DFT results

When AlGaIn2N4 (I-4, no. 82) is calculated with PBE0@PBE, the theoretical Eg is 2.65 eV.
When Co2Ge3Ni2Si (Pm, no. 6) is calculated with AM05, the theoretical Eg is 0.00 eV.
When a 2D sheet of Hf6S10SeTe is calculated with HSE06, the theoretical Eg is 1.39 eV.
When lanthanum copper oxysulfide (LaCuOS) (P4/nmm, no. 129) is calculated with PBEsol, the theoretical Eg is 1.60 eV. Measurements on it find a band gap of 3.1 eV (298 K).
When SrAl2TiO6 (P4/mmm) (on the lattice of SrAl2HfO6) is calculated with PBE, the theoretical Eg is 0.40 eV.
We ran PBE on CHf4N4Ti (R3m, no. 160) (uniaxially strained by +1.5% along [11-20], zero transverse strain) and found that its theoretical Eg is 0.00 eV.
We ran PBEsol on PtSi4Ti2Zr (Pm, no. 6) ((001) plane strained biaxially by -0.5%) and found that its theoretical Eg is 0.00 eV.
When manganese diboride (MnB2) (P6/mmm, no. 191) (+2.25% [11-20]/[0001] shear strain) is calculated with LDA (remark: not the ground state), the theoretical Eg is 0.00 eV. Experiment gives unstrained MnB2 (P6/mmm) a band gap of 0 eV (a metal, no gap).
When AlAsInP (P3m1, no. 156) is calculated with PBEsol0, the theoretical Eg is 2.08 eV.
We ran PBEsol on CaO6SnTi2 (Pmm2, no. 25) and found that its theoretical Eg is 1.73 eV.
We ran LDA on TiVO4 (P21/c) (-0.8% uniaxial strain along [100]) and found that its theoretical Eg is 0.00 eV.
When GeO4Sn (P-421m, no. 113) (+1.5% [001]/[110] shear strain) is calculated with HSE06@PBE, the theoretical Eg is 2.79 eV.
When cubic GaMn3 (Fm-3m, no. 225) (ferromagnetically ordered) is calculated with WC, the theoretical Eg is 0.00 eV. Measurements on GaMn3 (tetragonal DO22, I4/mmm) find a band gap of 0 eV (a metal, no gap).
We ran HSE06@PBE on Al8S2Se3Te3 (P3m1, no. 156) (using the Ga8Te3Se3S2 cell parameters) and found that its theoretical Eg is 1.35 eV.
When AlAs2Ga (Cm, no. 8) is calculated with PBEsol, the theoretical Eg is 0.77 eV.
We ran HSE06@PBE on CuAu-ordered AlAs2In ((001) plane strained biaxially by +1.2%) and found that its theoretical Eg is 1.35 eV.
When BaAg2O2 (I41/amd) is calculated with PW91, the theoretical Eg is 1.71 eV.
We ran HSE06@PBE on GeN8Si5 (Pm, no. 6) ((001) plane strained biaxially by -0.8%) and found that its theoretical Eg is 5.70 eV.
We ran revPBE on Ni4Pt2Si3 (Amm2, no. 38) and found that its theoretical Eg is 0.00 eV.
When Cl2CsNa (R-3m, no. 166) ((0001) plane strained biaxially by -1.5%) is calculated with GLLB-SC, the theoretical Eg is 8.95 eV.
When Mo2S3Te (P3m1, no. 156) is calculated with HSE06, the theoretical Eg is 0.56 eV.
When niobium oxide arsenate (NbAsO5) (P4/nmm, no. 129) (ε_[110] = -1%, uniaxial) is calculated with PBE, the theoretical Eg is 3.21 eV.
When Hf3O8Zr (P-4m2, no. 115) ((100) plane strained biaxially by -1.5%) is calculated with mBJ, the theoretical Eg is 5.36 eV.
We ran HSE06@PBE on a sheet of WTe2 and found that its theoretical Eg is 1.67 eV.
When Al5CuPt2 (Pm, no. 6) is calculated with rSCAN, the theoretical Eg is 0.00 eV.
We ran LAK on Ge2O6TiZr (Fm-3m, no. 225) and found that its theoretical Eg is 2.01 eV.
When lithium orthosilicate (Li4SiO4) (Cmcm, no. 63) is calculated with r2SCAN+D3(BJ), the theoretical Eg is 6.14 eV.
When α-copper indium diselenide is calculated with r2SCAN (remark: doubtful: so small a gap may close between the k-points), the theoretical Eg is 0.03 eV. In the lab, it shows a band gap of 1.04 eV (chalcopyrite).
When cesium sodium bismuth chloride (Cs2NaBiCl6) (P4/mmm, no. 123) (under 8 GPa pressure) is calculated with SCAN, the theoretical Eg is 1.94 eV. Measurements on Cs2NaBiCl6 (Fm-3m) at ambient pressure find an optical gap of 3.42 eV (UV-vis absorption).
When indium monotelluride (InTe) (I4/mcm, no. 140) ((001) plane strained biaxially by +1%) is calculated with LDA, the theoretical Eg is 0.00 eV. When unstrained InTe (tetragonal TlSe-type, I4/mcm) is measured, the band gap is 0.4 eV (77 K, scanning tunnelling spectroscopy).
When hexagonal lanthanum oxide (+2.25% [1-100]/[11-20] shear strain) is calculated with GW (G0W0@PBE), the theoretical Eg is 5.36 eV. In the lab, unstrained La2O3 (P-3m1) shows a band gap of 5.4 eV (single crystal, optical absorption edge).
We ran PBE on BNiSi2Ti5 (Amm2, no. 38) ((001) plane strained biaxially by -1%) and found that its theoretical Eg is 0.00 eV.